formula; symmetry; system; theory; remark; top zone-centre optical mode [cm⁻¹]; experiment
zinc-blende GaP; F-43m; -1% biaxial strain in the (110) plane; LDA; without LO-TO splitting; 377; unstrained GaP (zinc blende, F-43m): highest zone-centre phonon 367 cm⁻¹ (Raman spectroscopy)
Li₆O₂ClBr; #123; -; PBEsol+D3(BJ); without LO-TO splitting; 622; -
hexagonal close-packed Li; -; +3.6% shear strain between [11-20] and [1-100]; RPBE; without LO-TO splitting; 323; -
BaSrTa₂O₆; #123; -; PBEsol; without LO-TO splitting; 667; -
L10 NiCu; -; -; PBEsol; without LO-TO splitting; 289; -
zinc-blende SiGe; F-43m; +1.5% biaxial strain in the (001) plane; PBE; without LO-TO splitting; 392; Si0.5Ge0.5 (diamond-type random alloy, Fd-3m): highest zone-centre phonon 490 cm⁻¹ (film, 300 K, Raman scattering)
ordered Cs₀.₅K₀.₅F; #123; -; PBE+D3; without LO-TO splitting; 197; -
MgSn2TeO6; Fm-3m; -; PBEsol; without LO-TO splitting; 770; -
ordered MnSe₀.₅Te₀.₅; #160; -; MACE-MPA-0 (machine-learned potential); "not the ground state; without LO-TO splitting"; 201; -
Ca₂CdCuS₄; #123; -; PET-OMAD-S (machine-learned potential); without LO-TO splitting; 328; -
WTiO4; Cmmm; -; PBE; without LO-TO splitting; 649; -
RhCoAl₂; #225; -; PBEsol; without LO-TO splitting; 349; -
4H-GeC; -; +2% biaxial strain in the (0001) plane; MACE-MPA-0 (machine-learned potential); without LO-TO splitting; 673; -
ordered In₀.₅Ga₀.₅P; #156; +5.4% shear strain between [1-100] and [11-20]; RPBE; without LO-TO splitting; 334; unstrained In0.5Ga0.5P (alloy, F-43m): highest zone-centre phonon 372 cm⁻¹ (infrared transmission)
LiMg₂Pt; #225; +1% biaxial strain in the (001) plane; r²SCAN; without LO-TO splitting; 368; -
PbCd₄Se₅; #12; -; SevenNet-l3i5 (machine-learned potential); without LO-TO splitting; 152; -
chalcopyrite CuGaSe₂; -; +1% uniaxial strain along [110], other dimensions held; PBEsol; without LO-TO splitting; 240; unstrained CuGaSe2 (chalcopyrite, I-42d): highest zone-centre phonon 273 cm⁻¹ (single crystal, E mode, Raman)
LiCu2; P-3m1; -; PBE; without LO-TO splitting; 392; -
Cu₂Nb₄O₁₁; #12; -; PBEsol; without LO-TO splitting; 880; -
ZrSnSe4; I-4; -; MACE-MPA-0 (machine-learned potential); "doubtful: it relaxed to a cell whose proportions differ from the given one's by over 8%; without LO-TO splitting"; 212; -
PtS2; P-3m1; +0.8% uniaxial strain along [1-100]; PET-MAD-S 1.6+D3(BJ) (machine-learned potential); "doubtful: it relaxed to a cell whose proportions differ from the given one's by over 8%; without LO-TO splitting"; 350; PtS2 (P-3m1): highest zone-centre phonon 343 cm⁻¹ (film, Raman)
NaAg₂BiS₄; #121; -; SevenNet-l3i5 (machine-learned potential); without LO-TO splitting; 259; -
hcp Rh; -; +2.4% uniaxial strain along [11-20]; GFN1-xTB (tight binding); without LO-TO splitting; 187; -
MoSSe; #187; -2% biaxial strain in the (0001) plane; MACE-MPA-0+D3(BJ) (machine-learned potential); without LO-TO splitting; 489; MoSSe (Janus 2H-type monolayer, P3m1): highest zone-centre phonon 441 cm⁻¹ (monolayer, 298 K, Raman)
Al₄SbPAs₂; #6; -3% biaxial strain in the (001) plane; PET-OMat-S (machine-learned potential); without LO-TO splitting; 405; -
CdSnO₂; #99; -; rev-vdW-DF2; without LO-TO splitting; 468; -
hexagonal HfB₂; -; +3% uniaxial strain along [0001], other dimensions held; PET-OMat-S (machine-learned potential); without LO-TO splitting; 790; -
fluorite CaF₂; -; +1.5% uniaxial strain along [110], other dimensions held; PBE+D3(BJ); without LO-TO splitting; 317; unstrained CaF2 (fluorite, Fm-3m): highest zone-centre phonon 320 cm⁻¹ (Raman spectroscopy)
Mn₆AuZnN₂; #123; -; SevenNet-0 (machine-learned potential); without LO-TO splitting; 544; -
NiSc₂O₄; #139; -; PET-OMat-S (machine-learned potential); without LO-TO splitting; 776; -
Li₂Cd₂NP; #160; -; SevenNet-0 (machine-learned potential); without LO-TO splitting; 373; -
3R-CuInO₂; -; -0.8% biaxial strain in the (11-20) plane; PBEsol+D3; without LO-TO splitting; 677; unstrained CuInO2 (3-layer polytype, R-3m): highest zone-centre phonon 678 cm⁻¹ (powder, Raman)